Formula & Space group & Case & Theory & Remark & Computed bandgap energy [eV] & experimental value \\
\hline
Y2CoS & P21/m, #11 & - & PBEsol+DMFT & - & 0.00 & - \\
Cd5S2Se3(11-20) slab & R3m, #160 & thickness t = 6.3 Å & r²SCAN & - & 1.98 & - \\
indium sulphide(1 1 0) slab & Imm2, #44 & thickness t = 11.2 Å & PBEsol & - & 1.62 & bulk In2S3 (β, I41/amd): band gap = 2.0 eV \\
ScCuOS(1 0 0) slab & P4/nmm, #129 & thickness t = 10.8 Å & HISS & doubtful: the cells may differ in a second way, such as a distortion that only some of them made, so their differences needn't come from the stated change & 3.05 & - \\
IrCu2In3 & C2/m, #12 & - & r2SCAN+rVV10 & - & 0.00 & - \\
MgCdZn2Te4(11-20) slab & P3m1, #156 & thickness t = 11.0 Å & HSE06 & - & 2.70 & - \\
In2SnO5(0 0 1) slab & Cmcm, #63 & thickness t = 15.7 Å & PBEsol & - & 1.27 & - \\
BaRhAg2In4 & R-3m, #166 & - & BEEF-vdW & - & 0.00 & - \\
BaCuAs & P213 & - & r2SCAN+SOC & - & 0.99 & - \\
HfZr2TiN2(0 1 0) slab & Amm2, #38 & thickness t = 11.4 Å & r²SCAN & - & 0.00 & - \\
Cs2RbMnO4 & Imm2 & (100) surface, 12.5 Å film & HSE06 & - & 2.88 & - \\
IrRhNi2 & I-4m2 & (100) surface, 5.4 Å film & HSE06 & - & 0.00 & - \\
TaTe2Br2(0 1 0) slab & C2/m, #12 & thickness t = 12.5 Å & HISS & - & 0.00 & - \\
ZrIn2 & - & (001)-oriented film, thickness: approx. 14 Å & HSE06 & - & 0.00 & - \\
Sc2Ir3RuAs4 & C222, #21 & - & r²SCAN & - & 0.00 & - \\
Ta5W(0 1 0) slab & Cmmm, #65 & thickness t = 13.9 Å & PBEsol & - & 0.00 & - \\
Sc4RhAu2Ag(10-10) slab & R-3m, #166 & thickness t = 5.4 Å & PBEsol & - & 0.00 & - \\
Zr3GeO(1 1 0) slab & Cmcm, #63 & thickness t = 10.1 Å & r²SCAN & - & 0.00 & - \\
Li5AgO4 & C2/m, #12 & - & GW (G₀W₀@r2SCAN) & - & 3.78 & - \\
lead(II) selenide(11-20) slab & P63/mmc, #194 & thickness t = 8.4 Å & r²SCAN & - & 1.06 & bulk PbSe (phase not stated): band gap = 0.26 eV (300 K, thermal band gap) \\
Co8Fe4SiGe3 & Pm-3m, #221 & - & r²SCAN & - & 0.00 & - \\
NbInS2 & P-6m2, #187 & - & HSE12s & - & 0.00 & - \\
Sr2Ca2S3O & Imm2, #44 & - & PBEsol & - & 2.31 & - \\
Mg4Zn4S3O2SeTe2 & Pmm2, #25 & - & LAK & doubtful: so small a gap may close between the k-points & 0.04 & - \\
Ag4CuAl3(1 1 0) slab & P2/m, #10 & thickness t = 7.4 Å & HSEsol & - & 0.00 & - \\
Hf5AlPb2(1 0 1) slab & I4/mcm, #140 & thickness t = 4.9 Å & PBEsol & - & 0.00 & - \\
Cu2InAlSe4(1 0 0) slab & I-42m, #121 & thickness t = 11.3 Å & HSE06 & - & 1.26 & - \\
V2FePt3(0 1 0) slab & Cmmm, #65 & thickness t = 11.3 Å & r²SCAN & not the ground state & 0.00 & - \\
Fr4Mg2Se3S & Cm & - & PBEsol & - & 1.92 & - \\
KNOF2 & Pnma & (100) surface, 10.3 Å film & HSE06 & - & 4.91 & - \\
magnesium metatitanate(1 0 0) slab & P-1, #2 & thickness t = 20.1 Å & HISS & - & 6.05 & bulk MgTiO3 (R-3): band gap = 3.7 eV (298 K) \\
Ru2GeSi & P21 & (100) surface, 9.5 Å film & PBEsol & - & 0.00 & bulk RuSi0.5Ge0.5 (alloy, P213): band gap = 0.2 eV (electrical transport) \\